First-principles data

monoclinic PbScO₂F (P2₁/m) by PBEsol (remark: doubtful) => a 4.970 Å
rhombohedral Hf₂Ta₃Pt (R3̄m) by r2SCAN => a 5.430 Å, unit-cell edge length c 13.47 Å, density 15.86 g/cm3, mean nearest-neighbour distance 2.874 Å
cubic Ti₃GaC (Pm3̄m) by r2SCAN => a 4.150 Å, density 5.234 g/cm3, mean nearest-neighbour distance 2.247 Å, average nearest-neighbor distance around Ga (CN = 12) 2.935 Å
tetragonal ordered Sr₀.₂₅Ca₀.₇₅S (P4/mmm), -1.5% [110] uniaxial strain by r2SCAN => a 4.074 Å, unit-cell edge length c 11.59 Å, density 2.901 g/cm3, mean nearest-neighbour distance 2.839 Å, shortest center-to-vertex distance in the Ca coordination polyhedron 2.822 Å, longest Ca bond length in the first coordination shell 2.950 Å
trigonal HgSnS (P3m1) by PBEsol => a 3.993 Å, unit-cell edge length c 5.357 Å, density 7.889 g/cm3, mean nearest-neighbour distance 2.808 Å
tetragonal MoIrZn (P4mm) by r2SCAN => a 2.792 Å, unit-cell edge length c 11.08 Å, density 13.59 g/cm3, mean nearest-neighbour distance 2.672 Å
CdHg2ZnS4 (R3m) by r2SCAN => a 4.074 Å, unit-cell edge length c 40.35 Å, density 6.075 g/cm3, mean nearest-neighbour distance 2.467 Å
monoclinic ScHfZr₃ (Cm) by r2SCAN => a 10.12 Å, b lattice parameter 4.508 Å, unit-cell edge length c 7.165 Å, density 7.111 g/cm3, mean nearest-neighbour distance 3.181 Å, conventional unit-cell parameter β 134.8 °
monoclinic ordered Cd₀.₇₅Hg₀.₂₅SnS (Cm), +1% [001] uniaxial strain by PBEsol => a 11.97 Å, b lattice parameter 7.913 Å, unit-cell edge length c 7.299 Å, density 6.512 g/cm3, mean nearest-neighbour distance 2.677 Å, shortest center-to-vertex distance in the Cd coordination polyhedron 2.713 Å
monoclinic ordered Cd₂Sn₀.₅Ge₀.₅O₄ (C2/m), +1.5% isotropic strain within the (010) plane by HSE06 => a 11.40 Å, b lattice parameter 6.256 Å, unit-cell edge length c 6.361 Å, density 6.761 g/cm3, mean nearest-neighbour distance 2.030 Å, shortest center-to-vertex distance in the Ge coordination polyhedron 1.862 Å
IO2F (Cc), +2% biaxial strain in the (010) plane by rVV10 => a 8.648 Å, b lattice parameter 5.411 Å, unit-cell edge length c 5.927 Å, density 4.533 g/cm3, mean nearest-neighbour distance 1.883 Å, shortest center-to-vertex distance in the O coordination polyhedron 1.790 Å
tetragonal BeO (I4/m), +3% isotropic strain within the (001) plane by r2SCAN => a 6.998 Å, unit-cell edge length c 2.730 Å, density 2.485 g/cm3, mean nearest-neighbour distance 1.618 Å, shortest center-to-vertex distance in the O coordination polyhedron 1.618 Å, longest O bond length in the first coordination shell 1.731 Å [expt.: unstrained BeO (P63mc): density 2.9 g/cm³ (ceramic, 99.5% BeO)]
cubic Cr₃IrN (Pm3̄m) by r2SCAN (remark: doubtful: the cells may be in different spin or electronic states, so their differences needn't come from the stated change) => a 3.787 Å [expt.: a = 3.843 Å]
orthorhombic ordered TiW₀.₅Mo₀.₅SSe₃ (Pmm2) by r²SCAN+D3(BJ) => a 3.322 Å, b lattice parameter 12.66 Å, unit-cell edge length c 5.854 Å, density 6.159 g/cm3, mean nearest-neighbour distance 2.489 Å, shortest center-to-vertex distance in the W coordination polyhedron 2.526 Å
D022 NbGa₃, +0.8% [001] uniaxial strain by r2SCAN => a 3.787 Å, unit-cell edge length c 8.791 Å, density 7.958 g/cm3, mean nearest-neighbour distance 2.678 Å, shortest center-to-vertex distance in the Ga coordination polyhedron 2.678 Å, longest Ga bond length in the first coordination shell 2.901 Å [expt.: unstrained NbGa3 (D022, I4/mmm): a = 3.78, c = 8.71 Å]
tetragonal Y₂FeZnC (P4/mmm), +2.4% [110] uniaxial strain by r2SCAN => a 4.985 Å, unit-cell edge length c 3.630 Å, density 5.728 g/cm3, mean nearest-neighbour distance 2.340 Å, shortest center-to-vertex distance in the Fe coordination polyhedron 1.815 Å, longest Fe bond length in the first coordination shell 1.815 Å
scheelite-type ZrGeO₄, -0.75% isotropic strain within the (001) plane by HSE06 => a 4.825 Å, unit-cell edge length c 10.62 Å, density 6.118 g/cm3, mean nearest-neighbour distance 1.823 Å, shortest center-to-vertex distance in the O coordination polyhedron 1.763 Å, longest O bond length in the first coordination shell 1.763 Å [expt.: unstrained ZrGeO4 (scheelite type, I41/a): a = 4.87, c = 10.57 Å]
tetragonal La₃RhZn₂ (P4/mmm) by r2SCAN => a 3.693 Å, unit-cell edge length c 11.13 Å, density 7.119 g/cm3, mean nearest-neighbour distance 3.160 Å, average nearest-neighbor distance around La (CN = 8) 3.204 Å
rhombohedral ordered Ga₀.₆Al₀.₄P₀.₈Sb₀.₂ (R3m) by r2SCAN => a 3.957 Å, unit-cell edge length c 48.54 Å, density 3.850 g/cm3, mean nearest-neighbour distance 2.387 Å
tetragonal Nb₄CN₂ (I4̄m2) by r2SCAN => a 4.413 Å, unit-cell edge length c 8.725 Å, density 8.047 g/cm3, mean nearest-neighbour distance 2.172 Å
wurtzite CdSe (P63mc), at 6 GPa by r2SCAN => a 4.205 Å, unit-cell edge length c 6.883 Å, density 6.030 g/cm3, mean nearest-neighbour distance 2.577 Å, shortest center-to-vertex distance in the Cd coordination polyhedron 2.577 Å, longest Cd bond length in the first coordination shell 2.579 Å [expt.: CdSe (hexagonal, P63mc) at ambient pressure: density 5684 kg/m³ (single crystal, 298 K); CdSe (hexagonal, point group 6mm, P63mc) at ambient pressure: a = 4.3 Å (single crystal)]
tetragonal RuNiGe₂ (P4/mmm) by r2SCAN => a 3.019 Å, unit-cell edge length c 5.750 Å, density 9.662 g/cm3, mean nearest-neighbour distance 2.556 Å
α-quartz SiO2 (P3221), at 12 GPa by r2SCAN => a 4.571 Å, unit-cell edge length c 5.195 Å, density 3.185 g/cm3, mean nearest-neighbour distance 1.599 Å, shortest center-to-vertex distance in the O coordination polyhedron 1.599 Å, longest O bond length in the first coordination shell 1.610 Å [expt.: SiO2 (low quartz (α-quartz), P3121) at ambient pressure: a = 4.913 Å; SiO2 (α-quartz (low quartz), P3121) at ambient pressure: density 2.65 g/cm³]
tetragonal ordered Cd₀.₇₅Zn₀.₂₅Te (P4̄m2) by r2SCAN => a 4.546 Å, unit-cell edge length c 12.96 Å, density 5.658 g/cm3, mean nearest-neighbour distance 2.775 Å